r2SCAN predicts that the (001) face of HfO₂ [#61] (5.0 Å film) has a calculated band gap of 3.76 eV. In the lab, bulk HfO2 (amorphous) shows a band gap of 5.7 eV (electron energy loss spectroscopy).
PBEsol predicts that the (112̄0) face of NiAs-type CrSb [#194] (4.0 Å film) has a calculated band gap of 0.00 eV. As measured, bulk CrSb (P63/mmc) has a band gap of 0 eV (a metal, no gap).